Simulation summary

GGA-PBEsol gives hexagonal InNi₂ (P = 4 GPa) a volume per atom of 13.1 Å³ per atom. Experiment gives InNi2 (P63/mmc) at ambient pressure a volume of 12.97 Å³/atom (diffraction).
r²SCAN gives SnPdAg₂ (No. 6) a volume per atom of 17.8 Å³ per atom.
MACE-MPA-0 (machine-learned potential) gives In2CO (Imma) a volume per atom of 13.9 Å³ per atom.
r²SCAN predicts that TiTaPtZn (P4mm) has a volume per atom of 15.9 Å³ per atom.
GGA-PBEsol predicts that stannite SnCdCu₂Te₄ has a volume per atom of 29.5 Å³ per atom.
MACE-MPA-0 (machine-learned potential) predicts that B1 SrTe has a volume per atom of 37.9 Å³ per atom.
rSCAN predicts that ScGaIn₂N₄ (No. 6) has a volume per atom of 14.2 Å³ per atom.
GGA-PBEsol predicts that B20 RuSi (under uniaxial strain of -1.5% in the [111] direction) has a volume per atom of 12.8 Å³ per atom.